First-principles data

[PBEsol0] CsRbK2Sr4Bi4 (I4mm, no. 107): calculated E_g = 1.65 eV
[GW (G0W0@r2SCAN)] rhombohedral indium monoselenide, sheet, 1 layer: calculated E_g = 3.11 eV; vs measured: InSe (gamma, layered, R3m): optical gap 1.9 eV (few layers, 2 layers, photoluminescence)
[HSE12] Ta5WAu2 (P-4m2, no. 115): calculated E_g = 0.00 eV
[HSE] CsKS2 (P-62m, no. 189): calculated E_g = 2.64 eV